DFT results

r2SCAN gives SbP2O7 in P21/c an average volume of antimony atoms by Bader partitioning of 13.2 Å3, an average volume of phosphorus atoms by Bader partitioning of 2.8 Å3 and an average volume of oxygen atoms by Bader partitioning of 16.1 Å3. r2SCAN predicts that Ba2CrUS6 in C2/m has an E_hull of 0.0 meV per atom, an atomisation energy per atom of 4.94 eV per atom, a ρ of 5.18 g/cm³ and a formation energy with SOC of -1.875 eV per atom. HSE06 gives CaY15O24 in C2 a max abs(m) in O atomic spheres of 0.14 μ_B. r2SCAN+rVV10 predicts that Tl3OBr in P63/mmc has a valence-band separation Ev1 − Ev2 of 0.42 eV. r2SCAN+U predicts that LiSrMoF6 in P312 has an average on-site plus induced spin moment μs per Mo of 3 μ_B. r2SCAN+U shifted to the HSE06 gap gives Ba3MnO5 in I4/mcm a long-wavelength refractive index of 2.00, an optical permittivity ε_opt of 3.99, a 589 nm refractive index of 2.07, a long-wavelength refractive-index anisotropy of 0.059, a birefringence Δn at 589 nm of 0.064 and an Abbe number Vd of 14. r2SCAN+U predicts that BaCoRhO6 in P1 has a dE_g/dP of -12.6 meV/GPa, a calculated slope of Eg versus the natural logarithm of volume of 1.24 eV, a calculated volume deformation potential of the minimum direct band gap of 0.97 eV, a volume dependence of the magnetic moment, ∂ln m/∂ln V of 0.35 and a modulus of hydrostatic compression of 98.5 GPa. r2SCAN predicts that LiIn(SeO4)2 in C2/m has an effective mass of holes in the b direction of 1.4 m₀, a hole effective mass at 9° from the c* axis of 5.2 m₀ and a hole mass 9° off the a-axis of 8.1 m₀. As measured, K9Y3Si12O32F2 (P-1) has a volume of 14.94 Å³/atom (298 K, diffraction). r2SCAN gives K9Y3Si12O32F2 in P-1 a volume of 15 Å3/atom. r2SCAN predicts that Ni17S18 in R-3m has a mean Bader effective charge QB of Ni of 0.79 e and a mean Bader effective charge QB of S of -0.75 e. r2SCAN predicts that UFe3B2 in P6/mmm has a U 6d PDOS per atom integrated over occupied states of 3.0, a U 6d-band center vs. EF (occupied states) of -3.52 eV, a U 5f PDOS per atom integrated over occupied states of 2.9, a U 5f-band center vs. EF (occupied states) of -1.22 eV, a Fe 3d PDOS per atom integrated over occupied states of 6.8 and a Fe 3d-band center vs. EF (occupied states) of -2.42 eV. r2SCAN shifted to the HSE06 gap gives BaBe2(BO3)2 in C2/c a long-wavelength refractive index of 1.67, an optical permittivity ε_opt of 2.79, a 589 nm refractive index of 1.68, a long-wavelength refractive-index anisotropy of 0.051, a birefringence Δn at 589 nm of 0.053 and an Abbe number Vd of 77. r2SCAN+rVV10 gives the 57Fe Mössbauer spectrum of FeSn3Te in Pm-3m an isomer shift (IS) at the Fe site relative to α-Fe of 0.22 mm/s and a Fe Mössbauer ΔEQ of 0.00 mm/s. r2SCAN predicts that MgHf3Ru4 in P4/mmm has a mean Bader effective charge QB of Mg of 1.57 e, a mean Bader effective charge QB of Hf of 1.55 e and a mean Bader effective charge QB of Ru of -1.56 e. r2SCAN+rVV10 shifted to the HSE06 gap predicts that Na3Tl3HgCl8 in R-3m has an optical absorption edge at 1 μm⁻¹ (direct transitions only) of 3.97 eV, a calculated onset–gap separation (E_onset − E_gap) of 0.40 eV, an optical absorption edge at 10 μm⁻¹ (direct transitions only) of 4.91 eV, an absorption coefficient at 589 nm from direct transitions of 0.00 per μm and an ideal solar cell efficiency for a 0.5 μm thick absorber with direct absorption only of 0.2 %. r2SCAN+rVV10 shifted to the HSE06 gap gives Na2Ag2NpTe4 in C2/m a long-wavelength refractive index of 3.06, an optical permittivity ε_opt of 9.36, a 589 nm refractive index of 2.81, a long-wavelength refractive-index anisotropy of 0.271, a birefringence Δn at 589 nm of 0.289 and an optical absorption edge at 1 μm⁻¹ (direct transitions only) of 1.00 eV.